When GeSiO4 (space group P21) is calculated with PBEsol, the cell parameter a is 4.975 Å, the unit-cell edge length b is 5.014 Å, the unit cell dimension c is 7.020 Å, the density ρ is 3.123 g/cm^3, the conventional unit cell angle β is 90.22 deg and the average bond length from Si to its 4 closest atoms is 1.635 Å.
When SrSO3 (space group P21/m) is calculated with PBEsol, the effective mass of electrons is 1.02 mₑ.
When dicalcium nitride (space group R$\bar{3}$m) is calculated with PBEsol, the volume per atom is 23.2 A^3/atom. As measured, it has a volume of 24.02 Å³/atom (298 K, diffraction).
When W$_2$S$_3$Se (space group P3m1) is calculated with GW (G0W0 from PBE) (remark: doubtful), the calculated VBM–CBM gap is 1.28 eV.
We ran PBE on a freestanding sheet of tantalum disulfide (two stacked monolayers, same orientation, sulfur above deeper-lying sulfur) and found that its E$_{vac}$ − E$_F$ is 5.10 eV.
We ran PBE+D3 on a freestanding sheet of BiSbTe$_3$ (bilayer, 180° twist, Te above subsurface Te) (remark: doubtful) and found that its electron affinity (EA) is 4.32 eV.
When a freestanding sheet of gallium(II) sulfide (double layer, 180° relative rotation, S facing a hollow of the other layer) is calculated with vdW-DF-cx, the electron affinity (EA) is 3.98 eV.
We ran PBE on chalcopyrite copper aluminum diselenide and found that its hole effective mass (harmonic mean over directions) is 0.334 mₑ.
We ran rev-vdW-DF2 on TiMoSe$_4$ (space group P$\bar{6}$m2) and found that its volume per atom is 21.1 A^3/atom.
When PdCuSnBi (space group P3m1) is calculated with r2SCAN, the DOS within ~0.4 eV of E$_F$ is 0.379 states/eV per atom.
When BaCaAl$_4$Pb$_2$Si$_2$ (space group P3m1) (1:1 superlattice) is calculated with MACE-MPA-0 (machine-learned potential), the single-crystal elastic constant C44 is 12.46 GPa.
When AlGaNP (space group Pm) (1 + 1 superlattice) is calculated with PET-MAD-S 1.6 (machine-learned potential), the compression modulus is 115 GPa.
When CoNiSi4 (space group R-3m) is calculated with LDA, the volume per atom is 12.3 A^3/atom.
We ran PBE on Hf$_3$Zr$_3$O$_2$ (space group P321) (1:1 superlattice) and found that its DOS within ~0.4 eV of E$_F$ is 0.602 states/eV per atom.
When lithium gallium selenide (space group P$\bar{3}$m1) is calculated with PBEsol, the density ρ is 5.151 g/cm^3, the average nearest-neighbor distance ⟨d$_{NN}$⟩ is 2.632 Å, the cell parameter a is 3.715 Å, the unit cell dimension c is 6.327 Å and the average bond length from Se to its 6 closest atoms is 2.667 Å. In experiments on LiGaSe2 (Pna21), the density is 4.24 g/cm³ (single crystal, calculated from X-ray cell).
We ran PET-MAD-S 1.6 (machine-learned potential) on GaAlSbAs (space group Cm) (4:4 superlattice) and found that its volume per atom is 25.9 A^3/atom.
When MnFeC2O6 (space group R-3) (1 + 1 superlattice) is calculated with r2SCAN (remark: not the ground state), the largest on-site spin moment is 4.569 μB.
When ZrSSe (space group I212121) is calculated with PBE, the hole effective mass (harmonic mean over directions) is 1.330 mₑ.
When Cu$_3$Se$_2$ (space group P4mm) is calculated with PBE, the DOS within ~0.4 eV of E$_F$ is 0.501 states/eV per atom.
When ideal beta-cristobalite germanium dioxide is calculated with r2SCAN, the calculated VBM–CBM gap is 3.82 eV. Measurements on GeO2 (rutile, P42/mnm) find a band gap of 4.68 eV (10 K, optical absorption).
When HfTiZr$_2$N$_4$ (space group P$\bar{6}$m2) (3:3 superlattice) is calculated with PBE, the density ρ is 8.449 g/cm^3, the average nearest-neighbor distance ⟨d$_{NN}$⟩ is 2.240 Å, the cell parameter a is 3.127 Å, the unit cell dimension c is 32.36 Å, the average bond length from Hf to its 6 closest atoms is 2.259 Å and the average bond length from Ti to its 6 closest atoms is 2.202 Å.
We ran PBEsol on LiSc (space group P4/mmm) (3:3 superlattice) and found that its DOS within ~0.4 eV of E$_F$ is 1.231 states/eV per atom.
We ran LAK on Fe$_2$CuPtNi$_4$ (space group P2/m) (1:1 superlattice) (remark: doubtful: it includes the strain energy of another functional's geometry) and found that its formation enthalpy is -0.05 eV atom⁻¹.
We ran PBE+D3(BJ) on a freestanding sheet of platinum diselenide (bilayer, 180° twist, Se above subsurface Se) and found that its calculated lowest direct bandgap is 1.071 eV.